{"formula": "TiTaCu2", "sg": "Fm-3m", "xc": "GGA-PBEsol", "formation energy [eV/atom]": 0.08}
{"formula": "VNi5", "sg": "F-43m", "xc": "HSE", "lowest optical phonon at the zone centre (negative if imaginary) [cm⁻¹]": 65.04}
{"formula": "CdHg2In3Sb3Se3", "sg": "Cm", "xc": "r²SCAN", "mean distance from the Se site to its 4 nearest neighbours [Å]": 2.746}
{"formula": "CrMn2Ni", "sg": "Fm-3m", "case": "+3.6% (001) biaxial strain, out-of-plane dimension fixed", "xc": "MEAM (force field)", "energy relative to the unstrained cell [meV/atom]": 28.01, "mean in-plane stress, positive in tension [GPa]": 9.631}
{"formula": "TlCdSbCl6", "sg": "P312", "xc": "GGA-PBEsol", "elastic constant C13 [GPa]": 13.33, "elastic constant C33 [GPa]": 15.58, "elastic constant C44 [GPa]": 7.29, "Poisson's ratio (Hill average)": 0.353, "longitudinal speed of sound in a polycrystal [km/s]": 2.521, "transverse speed of sound in a polycrystal [km/s]": 1.200}
{"formula": "aluminium arsenate", "sg": "I-4", "case": "ε_biax = +1% in the (001) plane", "xc": "CHGNet 0.3.0 (machine-learned potential)", "volume [Å³/atom]": 17.2, "lab value": "unstrained AlAsO4 (P3121): volume 13.68 Å³/atom (diffraction)"}
{"formula": "LaBS3", "sg": "C2/m", "xc": "LDA", "volume [Å³/atom]": 18.3}
{"formula": "1T-TaS2", "sg": "P-3m1", "case": "+3.6% uniaxial strain along [11-20]", "xc": "HSE06+D3(BJ)", "theoretical band gap [eV]": 0.00}
{"formula": "SrZn2GaSi", "sg": "I4mm", "xc": "PBEsol+D3(BJ)+U", "density of states within about 0.2 eV of the Fermi level [states/eV per atom]": 0.228}
{"formula": "InScCu2O2Te2", "sg": "P4mm", "case": "under an applied pressure of 10 GPa", "xc": "MS0", "density of states within about 0.2 eV of the Fermi level [states/eV per atom]": 0.191}
{"formula": "In5PAs3Sb", "sg": "Imm2", "xc": "r²SCAN", "density [g/cm³]": 5.413, "mean distance to the nearest neighbour [Å]": 2.649, "lattice constant a [Å]": 4.364, "lattice constant b [Å]": 4.365, "lattice constant c [Å]": 30.65, "mean distance from the In site to its 4 nearest neighbours [Å]": 2.668}
{"formula": "Cd5SSe3Te", "sg": "R3m", "xc": "r2SCAN+rVV10", "formation energy [eV/atom]": -0.68}
{"formula": "V3IrRh2", "sg": "C2/m", "xc": "HSE", "volume [Å³/atom]": 13.3}
{"formula": "yttrium fluoroselenide", "sg": "P63mc", "xc": "SevenNet-0 (machine-learned potential)", "shear modulus (Hill average) [GPa]": 16.48, "Young's modulus (Hill average) [GPa]": 45.06, "elastic constant C11 [GPa]": 87.12, "elastic constant C12 [GPa]": 46.94, "elastic constant C13 [GPa]": 34.36, "elastic constant C33 [GPa]": 105.1}
{"formula": "K2TlPO4", "sg": "Imm2", "xc": "GGA-PBEsol", "remark": "doubtful", "hole mass (harmonic mean over directions) [m_e]": 1.310}
{"formula": "Zn2SeTe", "sg": "R3m", "xc": "GGA-PBEsol", "energy relative to the P3m1 structure [meV/atom]": -5.12}
{"formula": "CoNi2Ga", "sg": "P4/mmm", "xc": "r2SCAN+rVV10", "density of states within about 0.4 eV of the Fermi level [states/eV per atom]": 0.609, "spin polarisation near the Fermi level [%]": -54.79, "largest spin moment on one atom [μB]": 1.778}
{"formula": "Tl2Ga2Se3Te", "sg": "R3m", "case": "+2.4% (0001) biaxial strain, out-of-plane dimension fixed", "xc": "rVV10", "remark": "without LO-TO splitting", "highest zone-center phonon frequency [cm-1]": 246}
{"formula": "Na3TeF", "sg": "Pm-3m", "case": "under an applied pressure of 4 GPa", "xc": "r²SCAN", "lowest optical phonon at the zone centre (negative if imaginary) [cm⁻¹]": 134.5, "mean electronic relative permittivity": 3.711, "long-wavelength refractive index (mean over directions)": 1.927, "birefringence (extraordinary less ordinary index)": 0.000}
{"formula": "ZnIn4N4S", "sg": "R3m", "case": "-2% biaxial strain in the (0001) plane", "xc": "r²SCAN", "lowest optical phonon at the zone centre (negative if imaginary) [cm⁻¹]": 41.26}
{"formula": "Mg3CdZn4Te8", "sg": "P3m1", "xc": "HSE", "theoretical band gap [eV]": 1.92}
{"formula": "InNi2Ga", "sg": "P4/mmm", "xc": "SevenNet-l3i5 (machine-learned potential)", "shear modulus (Hill average) [GPa]": 20.98, "Young's modulus (Hill average) [GPa]": 59.66, "elastic constant C11 [GPa]": 140.9, "elastic constant C12 [GPa]": 127.1, "elastic constant C13 [GPa]": 113.5, "elastic constant C33 [GPa]": 155.1}
{"formula": "silicon phosphide", "sg": "C2/m", "case": "+3% axial strain along [010] at fixed cross-section", "xc": "HSE06+D3(BJ)", "theoretical smallest direct gap [eV]": 1.140, "energy relative to the unstrained cell [meV/atom]": 9.754, "uniaxial stress, positive in tension [GPa]": 5.304, "lab value": "unstrained SiP (Cmc21): band gap 1.71 eV"}
{"formula": "GaP2", "sg": "Pa-3", "xc": "HSE", "volume [Å³/atom]": 17.8}
{"formula": "MgHf2Ti", "sg": "P4/mmm", "xc": "HSE", "volume [Å³/atom]": 21.3}
{"formula": "ruthenium diboride", "sg": "Pmmn", "case": "ε_biax = -0.5% in the (100) plane", "xc": "vdW-DF-cx", "density of states within about 0.2 eV of the Fermi level [states/eV per atom]": 0.222, "energy relative to the unstrained cell [meV/atom]": 1.004, "mean in-plane stress, positive in tension [GPa]": -3.327}
{"formula": "GeCu2O4", "sg": "Fddd", "case": "-1% biaxial strain in the (110) plane", "xc": "r²SCAN", "volume [Å³/atom]": 10.7}
{"formula": "TiVSi", "sg": "P4/nmm", "case": "-2% [100] uniaxial strain", "xc": "MACE-MPA-0 (machine-learned potential)", "remark": "without LO-TO splitting", "highest zone-center phonon frequency [cm-1]": 374}
{"formula": "SrNbNO2", "sg": "I4cm", "case": "+1% [110] uniaxial strain", "xc": "r²SCAN", "theoretical band gap [eV]": 1.68, "lab value": "unstrained SrNbNO2 (alloy, I4/mcm): band gap 1.9 eV (optical absorption edge)"}
{"formula": "Cs2PdH3Cl", "sg": "Amm2", "xc": "AM05", "lowest optical phonon at the zone centre (negative if imaginary) [cm⁻¹]": 45.83}
{"formula": "Cs3RbN6Br2", "sg": "P4", "xc": "GGA-PBEsol", "volume [Å³/atom]": 25.9}
{"formula": "TiSiP2", "sg": "Pm", "case": "same cell size and shape as ZrSiP2", "xc": "PBEsol+DMFT", "largest lasting moment of a d shell in the paramagnet [μB]": 0.032, "largest instantaneous moment of a d shell [μB]": 1.579}